formula  symmetry  system  theory  remark  result  experiment
NaLiCoSnO4  P2/m  -  PBEsol  -  bulk modulus 102 GPa  -
Li₂YScS₄  P2/m  -  PET-OMat-S (machine-learned potential)  -  formation energy -1.82 eV per atom  -
rock-salt NbC  Fm-3m  +2.25% uniaxial strain along [111]  HSE06  without LO-TO splitting  highest zone-center phonon 534 cm⁻¹  unstrained NbC (Fm-3m): zone-centre TO phonon = 17 THz, or 567 cm⁻¹ (zone-centre optical mode, TO and LO not distinguished)
Y2TeH4  R-3m  -  PBEsol  -  hole mass (harmonic mean over directions) 0.106 m_e; shear modulus (Hill average) 58.50 GPa; Young's modulus (Hill average) 141.4 GPa; elastic constant C11 174.4 GPa; elastic constant C12 41.64 GPa  -
Rb3BAs2  C2/c  -  r2SCAN  -  volume 34.9 Å³ per atom  volume = 34.62 Å³/atom (diffraction)
Mn₂AlPd₉  P3̄m1  -  r2SCAN+rVV10  -  density of states within about 0.4 eV of the Fermi level 0.729 states/eV per atom; spin polarisation near the Fermi level -10.30 %; largest spin moment on one atom 4.219 μB; energy of mixing from MnPd3 and AlPd3 in the Pm-3m structure 1.043 meV/atom  -
15R-silicon carbide  -  under 20 GPa pressure  GFN1-xTB (tight binding)  -  volume 10.4 Å³ per atom  SiC (P3m1) at ambient pressure: volume = 10.34 Å³/atom (diffraction)
Al₂BP₃  Imm2  biaxially strained by +1.5% in the (001) plane  HSE06  -  calculated smallest direct gap 1.946 eV  -
SrAuF₅  P1̄  -  PBEsol  -  calculated smallest direct gap 2.167 eV  -
Ca₃PF₃  P2₁/m  -  HSE06  without LO-TO splitting  highest zone-center phonon 471 cm⁻¹  -
CaInAlSe₄  I4̄  -  RS-DDH  -  calculated band gap 3.60 eV  -
K₂AgSb  Cmcm  ε = -2.25% along [100], all other strain components zero  LDA  -  calculated band gap 1.01 eV  -